First-principles data

When CaNbB4 (space group P6/mmm) is calculated with r²SCAN+D3(BJ), the atomic volume is 10.3 A^3/atom.

When BaNbRhAs2 (space group I-4m2) is calculated with MACE-MPA-0 (machine-learned potential), the atomic volume is 23.4 A^3/atom.

We ran PBEsol on ordered Hf0.75Zr0.25TaNb (space group Cm) and found that its atomic volume is 18.7 A^3/atom.

We ran MACE-MPA-0 (machine-learned potential) on PdPtNi3 (space group Pm) and found that its atomic volume is 12.9 A^3/atom.

We ran B3PW91 on Al2PBi (space group I-42d) and found that its atomic volume is 25.6 A^3/atom.

In experiments on TaCo3 (Pm-3m), the volume is 12.36 Å³/atom (diffraction). When L12 TaCo3 (space group Pm-3m) is calculated with EAM (force field), the atomic volume is 12.3 A^3/atom.

We ran r²SCAN on Si2GeSn (space group Fmm2) and found that its atomic volume is 25.4 A^3/atom.

When ordered Cd0.2Hg0.8Se (space group I-4) is calculated with r²SCAN, the atomic volume is 29.5 A^3/atom.